Crystal & Symmetry & System & Theory & Atomic volume [Å³/atom] & experimental value \\
\hline
tetragonal NiSi & P4/nmm & - & r²SCAN & 11 & NiSi (Pnma): volume 12.10 Å³/atom (diffraction) \\
Ta$_2$Mo$_2$GeSi & #99 & - & LAK & 16 & - \\
tetragonal Sc$_3$LiAl$_2$ & P4/mmm & - & r2SCAN+SOC & 20 & - \\
tetragonal Zr$_2$N$_2$O & I4/mmm & - & WC & 18 & - \\
Ga5P3Sb2 & R3m & +0.8% uniaxial strain along [11-20] & r²SCAN & 24 & - \\
orthorhombic Ga$_3$B$_2$P$_5$ & Imm2 & - & LDA & 16 & - \\
cubic BaWF$_6$ & Fm$\bar{3}$m & +1% uniaxial strain along [001] & r²SCAN & 24 & - \\
tetragonal Ga$_2$AlSb$_3$ & I$\bar{4}$m2 & +2.4% uniaxial strain along [100] & OFR2 & 29 & - \\
ZrMoS4 & Pmmn & +1.2% uniaxial strain along [100] & rVV10 & 21 & - \\
cubic TiIr$_2$Al & Fm$\bar{3}$m & - & mBEEF & 14 & - \\
tetragonal La$_2$ZnO$_2$ & I4/mmm & - & HSE06 & 22 & - \\
ZrNi2P2 & P-3m1 & - & r2SCAN+rVV10 & 14 & - \\
tetragonal BaAg$_2$Si$_2$ & I4/mmm & +2% biaxial strain in the (110) plane & PET-OMat-S (machine-learned potential) & 23 & - \\
K2SrSnS4 & I-42m & -3% biaxial strain in the (001) plane & SevenNet-0+D3(BJ) (machine-learned potential) & 25 & - \\
rhombohedral Sc$_2$CS & R3m & - & PBEsol & 15 & - \\
rhombohedral In$_7$P$_6$Sb & R3m & - & r²SCAN & 27 & - \\